Simulation summary

K4RuO4 in C2/m
functional: HSE
net moment: 0.22 μB/atom

Pd6In in R-3
functional: GGA-PBEsol
volume: 15.3 Å³/atom

C8H6Te2 in P21/c, pressure: 2 GPa
functional: PBE0-1/3
computed smallest direct gap: 3.522 eV

Ta3Cr4 in I4/mmm, on the lattice of Ta3Nb4
functional: MACE-MPA-0 (machine-learned potential)
elastic constant C44: 22.54 GPa
Poisson's ratio (Hill average): -0.073
longitudinal speed of sound in a polycrystal: 2.429 km/s
transverse speed of sound in a polycrystal: 1.775 km/s
elastic Debye temperature: 216.3 K

rhombohedral LaAlO3 in R-3c, +3% shear strain between [0001] and [11-20]
functional: GGA-PBEsol
mean electron mass: 0.61 m_e

Sc2S2Se in Immm, +3% shear strain between [001] and [100]
functional: GLLB-SC
mean electron mass: 0.49 m_e

C4H5N3O5 in P-1
functional: HSE06+D3
remark: doubtful: two programs disagree under rVV10
lattice constant c: 8.281 Å
experimental value: a = 6.302, b = 6.923, c = 8.233 Å (single crystal, 170 K, single-crystal X-ray diffraction, on the paper's own axes)

Al2N5Sc2Y in R3m, under biaxial strain of -3% in the (0001) plane
functional: r²SCAN
volume: 10.3 Å³/atom

CuRu3Ta8 in P4/mmm
functional: GGA-PBEsol
volume: 16.1 Å³/atom

cubic pyrochlore Ca2O7Ta2
functional: MVS
mean electron mass: 0.72 m_e

NbTa4W5 in P4/mmm
functional: GGA-PBEsol
bulk modulus: 261 GPa

Be2BO3H in R-3c, -3% biaxial strain in the (0001) plane
functional: r²SCAN+rVV10
volume: 9.2 Å³/atom

BaO in P63mc
functional: optB88-vdW
volume: 24.5 Å³/atom

3R-CNb2S2, uniaxial strain ε = +1.6% along [11-20]
functional: PBEsol+DMFT
largest lasting moment of a d shell in the paramagnet: 0.056 μB
largest instantaneous moment of a d shell: 1.661 μB
mass enhancement of the quasiparticles: 1.046

Ag2InSbSe4 in I-4m2
functional: HSE
density of states within about 0.2 eV of the Fermi level: 0.160 states/eV per atom

CdPb4S3Se2 in I4mm
functional: GGA-PBEsol
energy of formation: -0.52 eV/atom

Al3BGaO8 in Cm
functional: MACE-MPA-0 (machine-learned potential)
energy of formation: -2.57 eV/atom

Ba2LaO6Ta in C2/m, uniaxial strain ε = -1% along [100]
functional: WC
computed band gap: 3.49 eV

GaMg3Sn4 in Pmmm
functional: r²SCAN
volume: 23.2 Å³/atom

GeMg2O4 in Cmc21
functional: DFT-LDA
computed smallest direct gap: 3.541 eV
experimental value: GeMg2O4 (spinel, Fd-3m): optical gap = 5.1 eV (film, spectroscopic ellipsometry)

Ge2Pd3Si2Zr in Pm
functional: MACE-MPA-0 (machine-learned potential)
remark: doubtful: it relaxed to a cell whose proportions differ from the given one's by over 8%
volume: 16.6 Å³/atom

NbSe8Ta2W in P-6m2
functional: r²SCAN+D3(BJ)
volume: 21.8 Å³/atom

Ag2S4SiZn in Pc, +3% [010] uniaxial strain, lateral dimensions fixed
functional: SCAN0
computed smallest direct gap: 3.902 eV
experimental value: unstrained Ag2S4SiZn (Pc): optical gap = 3.28 eV (at an unstated temperature, by diffuse reflectance spectroscopy)

Li2ZnSi in F-43m
functional: CAM-B3LYP
volume: 13.5 Å³/atom
experimental value: Li2ZnSi (P-3m1): volume = 16.06 Å³/atom (diffraction)